First-principles data

La5Te7 (C2/m)
functional: r2SCAN+rVV10
shear elastic modulus: 20 GPa
elastic modulus: 53 GPa

Cs2V5O13 (I4mm)
functional: r2SCAN+U
maximum local moment m_max: 0.61 μ_B
saturation magnetic polarisation Js: 0.00 T
energy of the lowest non-ferromagnetic order relative to the ferromagnetic state: -5 meV per magnetic atom

Ga2O3 (C2/m), temperature: 300
functional: Boltzmann equation in PET-MAD, on a structure that the potential relaxed and DFT didn't
off-diagonal fraction κOD/κL at room temperature (phonon Boltzmann transport, MLFF): 1.86 %
relative contribution of four-phonon processes to the scattering of heat-carrying modes at room temperature, from the Boltzmann transport equation with a machine-learned potential: 4.9 %
phonon mean free path at 50% cumulative lattice thermal conductivity at room temperature (BTE, machine-learning potential): 61.0 nm
aa component of the lattice thermal conductivity tensor at room temperature (phonon Boltzmann equation, ML interatomic potential): 12.41 W m-1 K-1
MLIP-based phonon thermal conductivity in the b direction at room temperature from Boltzmann transport theory: 21.08 W m-1 K-1
lattice contribution to the c-axis thermal conductivity at room temperature from Boltzmann transport theory with a machine learning potential (MLP): 16.58 W m-1 K-1
measured: Ga2O3 (β, C2/m): thermal conductivity 21 W/(m K), thermal conductivity 0.2 W/(cm K)

Pb2Ti3O8 (C2/m)
functional: r2SCAN
ε∞: 5.59
lowest zone-center optical phonon frequency: 71 cm^-1
highest zone-centre vibrational frequency including the LO shift: 711 cm^-1
lowest IR-active phonon frequency: 82 cm^-1
birefringence in the static limit: 5.22

TlBa5I4 (I4/m)
functional: r2SCAN
r2SCAN plasma frequency: 1.80 eV
r2SCAN square-wire resistivity ρ (w = 8 nm, T = 300 K): 119.8 μΩ-cm
ρph(77 K) from Ziman's formula with r2SCAN: 20.99 μΩ-cm
r2SCAN Drude scattering time τ at room temperature: 16.6 fs
phonon-limited temperature coefficient of resistivity α (r2SCAN, 300 K): 0.339 % per K
resistivity ratio of the least conductive to the most conductive direction at the r2SCAN level: 1.45

AgZnGaTe3 (I-42d), temperature: 300, grain: 20
functional: HSE06
lattice contribution to the thermal conductivity at room temperature, maximum over all directions (Boltzmann transport, HSE06): 3.21 W m-1 K-1
κL,avg (300 K, isotopically pure, BTE, HSE06): 3.01 W m-1 K-1
Γ_4ph/Γ_total of heat-carrying modes (300 K, BTE, HSE06): 17.4 %
phonon mean free path at 50% cumulative lattice thermal conductivity at room temperature (BTE, HSE06): 165.5 nm
κL along a at room temperature (HSE06, BTE): 3.21 W m-1 K-1
phononic thermal conductivity κph parallel to the crystallographic b axis at room temperature from the BTE at the HSE06 level: 3.21 W m-1 K-1

Gd2SiO5 (P21/c), U: 5, valence: 3
functional: r2SCAN+U, with Gd³⁺ and U = 5 eV
position of the highest occupied 4f level (r2SCAN+U): -4.7 eV
bottom of the unoccupied 4f states (r2SCAN+U): 7.0 eV

Ti3Co4Ga (R-3m)
functional: r2SCAN
K0: 174 GPa

Nb3Mo3AlSn (R3)
functional: r2SCAN+rVV10
formation enthalpy: -0.2 eV/atom

Rb2PdP2 (Cmcm)
functional: HSE06
calculated direct band gap: 2.14 eV
bandgap calculated with spin–orbit coupling (SOC): 1.82 eV
mass density: 3.84 g cm⁻³
formation energy ΔEcp relative to the most competing phases: -114 meV atom⁻¹

Zr4GeSb7 (Pm)
functional: r2SCAN
mean interband contribution to Im ε between 800 and 2500 nm: 22.5
mean absorption cross section per unit volume of a small sphere in water at wavelengths from 700 to 1350 nm: 3.5 μm² per μm³
mean absorption cross section per unit volume of a small sphere in water at wavelengths from 400 to 700 nm: 8.0 μm² per μm³

In3SbTe2 (I4/mmm)
functional: r2SCAN+rVV10
formation enthalpy: -0.3 eV/atom

Y2TeO6 (P212121)
functional: HSE06
calculated energy band gap: 5.3 eV

Mo2TeSe3 (P3m1)
functional: Boltzmann equation in r2SCAN+rVV10
relative coherence contribution to the lattice thermal conductivity at room temperature (BTE, r2SCAN): 0.16 %
κL,max/κL,min at room temperature (r2SCAN, BTE): 21.84
r2SCAN BTE phonon thermal conductivity κph in the direction of poorest heat conduction at room temperature: 1.75 W m-1 K-1
mean relative phonon linewidth at room temperature (BTE, r2SCAN): 0.34 %
directionally averaged lattice thermal conductivity κL at room temperature from the r2SCAN phonon BTE: 26.14 W m-1 K-1

1T-TiSe2 (P-3m1)
functional: r2SCAN
volume per atom: 23 Å^3/atom
measured: volume 21.60 Å³/atom (diffraction)

Zn2Sn2SbAs3 (C2)
functional: Boltzmann equation in r2SCAN+rVV10
relative coherence contribution to the lattice thermal conductivity at room temperature (BTE, r2SCAN): 0.82 %
κL,max/κL,min at room temperature (r2SCAN, BTE): 1.08
r2SCAN BTE phonon thermal conductivity κph in the direction of poorest heat conduction at room temperature: 12.41 W m-1 K-1
average frequency-normalised phonon broadening at room temperature from r2SCAN including dispersion interactions: 1.0 %
directionally averaged lattice thermal conductivity κL at room temperature from the r2SCAN phonon BTE: 13.02 W m-1 K-1

orthorhombic Sc2W3O12
functional: HSE06
calculated direct band gap: 5.85 eV
bandgap calculated with spin–orbit coupling (SOC): 5.76 eV
mass density: 4.37 g cm⁻³
formation energy ΔEcp relative to the most competing phases: -56 meV atom⁻¹
measured: density 4440 kg/m³

Hf3BN2 (Immm)
functional: r2SCAN
r2SCAN superconducting coherence length in the clean limit: 1129 nm
r2SCAN London penetration depth λL in the clean limit: 44 nm
λ⟨ω²⟩ (r2SCAN): 908 meV²
Allen-Dynes logarithmic average frequency ωln calculated with the r2SCAN functional: 31.6 meV
depairing current density Jd of the defect-free crystal: 4.6 MA/cm²

rock-salt SnS (Fm-3m)
functional: r2SCAN
magnetization M: 0.0 μ_B/atom

Ti3C2N (Immm)
functional: linear response in r2SCAN
electron-phonon coupling constant λ (r2SCAN): 0.38

Ca3LaIn4 (R-3m)
functional: r2SCAN
formation enthalpy: -0.6 eV/atom

CaSb2Te4 (R-3m)
functional: HSE06+D3
magnetization M: 0.0 μ_B/atom

Ca3ZnGe3 (Imm2)
functional: r2SCAN
mass density: 4.03 g cm⁻³
formation energy ΔEcp relative to the most competing phases: 41 meV atom⁻¹
E_coh: 3.43 eV/atom
D(EF): 0.28 per eV per atom

YScSe3 (Pnma)
functional: r2SCAN+rVV10
volume per atom: 24 Å^3/atom

Sc5AsSe5 (C2/m), (010) surface
functional: r2SCAN+rVV10
workfunction: 3.6 eV

Sc4Cr2O9 (P-3c1), temperature: 300
functional: r2SCAN
remark: without scattering by spins
phonon thermal conductivity κph in the direction where it is highest, from the Boltzmann equation with r2SCAN at room temperature: 13.99 W m-1 K-1
average lattice thermal conductivity κL at room temperature without isotope scattering (Boltzmann transport equation, r2SCAN): 13.74 W m-1 K-1
κph,a (300 K, r2SCAN BTE): 13.46 W m-1 K-1
b-axis κl at room temperature obtained by solving the BTE with the r²SCAN functional: 13.46 W m-1 K-1
lattice thermal conductivity κL in the c direction at room temperature from the phonon BTE with the r2SCAN functional: 13.99 W m-1 K-1

pyrochlore Y2Hf2O7 (Fd-3m), gap: own, wavelength: 589, thickness: 500
functional: r2SCAN with independent particles and PBE0's gap
polarization anisotropy of the absorption onset: 0.00 eV
abs. coeff. (589 nm): 0.00 per μm
theoretical maximum solar cell efficiency for a film 500 nm thick: 0.0 %
high-frequency dielectric constant ε∞ in the independent-particle approximation: 3.76
Abbe number Vd: 54.7

Ga2AlN3 (Imm2)
functional: r2SCANh
formation enthalpy: -1.0 eV/atom

Mg2CdO3 (I4/mmm)
functional: r2SCAN+rVV10
mass density: 5.37 g cm⁻³
formation energy ΔEcp relative to the most competing phases: 122 meV atom⁻¹
E_coh: 4.58 eV/atom

CdInSbTe (R3m)
functional: AMSET without the carriers' screening of phonons (r2SCAN's bands fitted to HSE06's, with spin-orbit coupling)
μh (AMSET, 600 K): 93 cm² V⁻¹ s⁻¹
p-type PF_max (AMSET, 600 K): 16.2 μW/(cm K²)
Seebeck coefficient calculated with AMSET at 600 K and a hole concentration of 10¹⁹ cm⁻³: 294 μV/K
p-type zT_max at 600 K for an assumed κ_lat: 0.56
hole drift mobility along the second-best axis at T = 600 K from AMSET: 121 cm² V⁻¹ s⁻¹
inverse hole lifetime due to polar phonons in the impurity-free crystal at 600 K: 49.5 per ps

Rb4HfO4 (P-1), (101) surface plane
functional: r2SCAN
ionisation energy: 3.0 eV

MgNiIn4 (Cmcm)
functional: r2SCAN+rVV10
color coordinate difference a* − b*: -1.7